DFT results

We ran HSE06@PBE on a two-dimensional crystal of beta-gallium(II) sulfide [P6_3/mmc, no. 194] (thickness of 2 layers) and found that its ionization energy is 6.47 eV. When GaS (P63/mmc) is measured, the ionisation energy is 6.5 eV (ultraviolet photoemission in ultrahigh vacuum).
We ran HSE06@PBE on a (010) slab of Al6As5P [Cm, no. 8] (6.0 Å thick layer) and found that its ionization energy is 5.85 eV.
When the (101) surface of bct C [I4/mmm] (4.3 Å film, hydrogen-capped) is calculated with LDA, the ionization energy is 3.85 eV.
We ran PBE+D3(BJ) on a two-dimensional crystal of BiSbBr6 [C2, no. 5] (1L) and found that its ionization energy is 6.76 eV.
When a (11-20) slab of gallium aluminum phosphide GaAlP2 [P3m1, no. 156] (7.7 Å thick layer) is calculated with PBEsol, the ionization energy is 5.70 eV.
We ran LDA on a two-dimensional crystal of 3R-molybdenum disulphide (thickness of 3 layers) (remark: doubtful) and found that its ionization energy is 5.37 eV. When MoS2 (2H monolayer, P63/mmc) is measured, the ionisation energy is 6.02 eV (monolayer, UPS).
We ran rev-vdW-DF2 on a two-dimensional crystal of LiSbO2 [P4mm, no. 99] (thickness of 3 layers) (remark: doubtful) and found that its ionization energy is 4.58 eV.
When a (110) slab of tantala (Ta2O5) [Cmmm, no. 65] (11.1 Å thick layer) is calculated with PBEsol, the ionization energy is 6.55 eV.
We ran PBEsol on a (11-20) slab of K2Be2AsP [P-6m2, no. 187] (5.7 Å thick layer) and found that its ionization energy is 3.97 eV.
When a (11-20) slab of Cd3SSeTe [P3m1, no. 156] (4.3 Å thick layer) is calculated with PBE, the ionization energy is 5.62 eV.
When a two-dimensional crystal of lead tin oxide PbSnO2 is calculated with rSCAN, the ionization energy is 4.89 eV.
When the (11-20) surface of GaAlN2 [P3m1] (7.9 Å film) is calculated with PBEsol, the ionization energy is 5.75 eV.